Simulation summary

crystal  symmetry  case  theory  remark  result  measured
Ba2CdB2O6  C2/m  (100) surface, 12.7 Å film  r2SCAN  -  VBM depth below vacuum 4.26 eV  -
CoCaF4(001) surface  I41/a, no. 88  slab thickness = 5.5 Å  LDA  doubtful: it includes the strain energy of another functional's geometry  specific surface energy 0.73 J m⁻²  -
Ga5ZnO8  I-4m2, no. 119  neutral interstitial hydrogen, 28-atom simulation cell, with respect to the elemental phases  SevenNet-l3i5 (machine-learned potential)  -  E_f 0.87 eV  -
MgB2F8  C2/m, no. 12  nanosheet, number of layers: 1  r2SCAN+D3(BJ)  -  calculated band-gap energy 9.42 eV  -
orthorhombic PbCsBr3  Pnma, no. 62  -  PET-MAD-S 1.6 (machine-learned potential)  -  volume 38.5 Å3/atom  volume = 39.66 Å³/atom (293 K, diffraction)
NiCo2ScC  P4/mmm, no. 123  neutral antisite scandium on the nickel sublattice, 30-atom simulation cell, with respect to the elemental phases  PET-OMat-S (machine-learned potential)  -  E_f 0.38 eV  -
Ca2O2Cl3  C2/m, no. 12  -  PBEsol  -  lowest optical-branch frequency at the BZ center (negative for an imaginary mode) 84.09 cm⁻¹  -
Ta9Re2Si16  P1  far pair  HSE06  doubtful: it includes the strain energy of another functional's geometry  pairwise interaction energy ΔE_int (positive = repulsive) -0.370 eV  -